Simulation summary

cobalt aluminide (P2_13)
functional: PBEsol
incompressibility: 179 GPa
experimental value: CoAl (Pm-3m): bulk modulus 162 GPa

H-phase Ti2AlN, substitutional Co on the Ti site, 1 in 16
functional: r2SCAN
substitution energy: 2.63 eV

La2H5 (I4_1/amd), (110) surface plane, 5.8 Å film
functional: r2SCAN
remark: doubtful: it includes the strain energy of another functional's geometry
surface energy: 0.89 J/m²

Pu3Ga (Pm-3m), (111) surface plane, 5.1 Å film
functional: PBEsol+SOC
remark: not the ground state
surface energy: 1.35 J/m²

BaMgAu (P-6m2), La substituting for Ba, 1 in 8
functional: PBEsol
remark: doubtful
substitution energy: 0.09 eV

Hg2Zn3Se3Te2 (R3m)
functional: Stillinger-Weber (force field)
incompressibility: 59 GPa

Ru5Rh (R32), neutral vacancy on the Rh sublattice, 24-atom cell
functional: HSE12s
electronic density of states near the Fermi level (within about 0.4 eV): 0.774 states/eV per atom

TaNi5 (C2/m), (100) surface plane, 7.6 Å film
functional: EAM (force field)
surface energy: 2.01 J/m²